Calculated properties

With r2SCAN, we obtain for fcc cobalt metal a density of states within about 0.2 eV of the Fermi energy of 0.652 states/eV per atom, an avg. Fermi velocity v_F of 5.374 10⁵ m/s, a spin polarization P close to the Fermi level of -61.34 %, a VRH shear modulus G of 104.3 GPa, a VRH-averaged elastic modulus E of 267.9 GPa and an elastic stiffness constant C11 of 279.3 GPa. Experiment gives it a Young's modulus of 199.7 GPa (β (fcc), 298 K) and a C11 of 225 GPa (298 K). Experiment gives Co (P63/mmc) a shear modulus of 76.532 GPa.
With PBEsol, we obtain for InGaPSb in Pmn21 (constrained to the InGaAsSb lattice) a mean nearest-neighbor separation of 2.532 Å and an avg. NN distance at the P site (4 neighbors) of 2.513 Å.
Calculations on Cs2AuSbCl6 in P4/mmm with PBEsol yield an E_form of -1.21 eV atom⁻¹.
With PBE, we obtain for NiO2 in Fd-3m (-1% biaxial strain in the (001) plane) a strain energy per atom of 1.181 meV/atom and an average of the two in-plane principal stresses (tension taken as positive) of -1.531 GPa.
With GFN1-xTB (tight binding), we obtain for NbWSSe3 in P3m1 (-0.5% biaxial strain in the (0001) plane) a density of states within about 0.2 eV of the Fermi energy of 0.789 states/eV per atom, a strain energy per atom of 0.492 meV/atom and an average of the two in-plane principal stresses (tension taken as positive) of -0.723 GPa.
With SevenNet-0 (machine-learned potential), we obtain for In3BN4 in P3m1 a cell volume per atom of 13.7 A^3/atom.
Calculations on alpha-titanium in P63/mmc with PET-OMAD-S (machine-learned potential) yield an elastic stiffness constant C44 of 41.94 GPa. When it is measured, the C44 is 46.7 GPa (single crystal, 300 K).
Calculations on MnFeCo2 in P2/m (+2.4% biaxial strain parallel to (010)) with PBEsol (remark: doubtful) yield a density of states within about 0.2 eV of the Fermi energy of 1.151 states/eV per atom.
With PBE+D3(BJ), we obtain for Bi2Sb2S3Se3 in R3m (+0.5% uniaxial deformation along [1-100]) a hole conductivity effective mass (directional harmonic mean) of 0.371 mₑ, a strain energy per atom of 0.127 meV/atom and a uniaxial stress (tension positive) of 0.328 GPa.
Calculations on Sn5SSe5Te4 in P3m1 with PBE+D3(BJ) (remark: doubtful: the average over energy may be far from the value at the Fermi level itself, and can even change the other way) yield a density of states within about 0.4 eV of the Fermi energy of 0.373 states/eV per atom.
With PBE+D3(BJ), we obtain for In2Ga2SSe3 in P3m1 (biaxially strained by +2% in the (0001) plane, cell otherwise fixed) (remark: without LO-TO splitting) a highest optical phonon frequency at Γ of 274 cm⁻¹.
With LDA, we obtain for TiTa5Al2C4 in P3m1 a density of states within about 0.4 eV of the Fermi energy of 0.279 states/eV per atom.
Calculations on Li2TaNbO6 in R3 (-3% uniaxial strain along [0001]) with GLLB-SC (remark: doubtful) yield a hole conductivity effective mass (directional harmonic mean) of 3.452 mₑ.
Calculations on layered perovskite SRO214 (+2% biaxial strain parallel to (100)) with PBE (remark: doubtful) yield a maximum spin magnetic moment on a single atom of 0.128 μB.
Calculations on Mo3Ru5 in Pmm2 with r2SCAN yield a largest Mo–ligand distance in the first coordination shell of 2.783 Å.
With rev-vdW-DF2, we obtain for MnPtSb in P42/mmc a net magnetic moment μ of 1.45 Bohr magnetons per atom. Experiment gives MnPtSb (C1b, F-43m) a saturation moment per atom of 1.38 μB.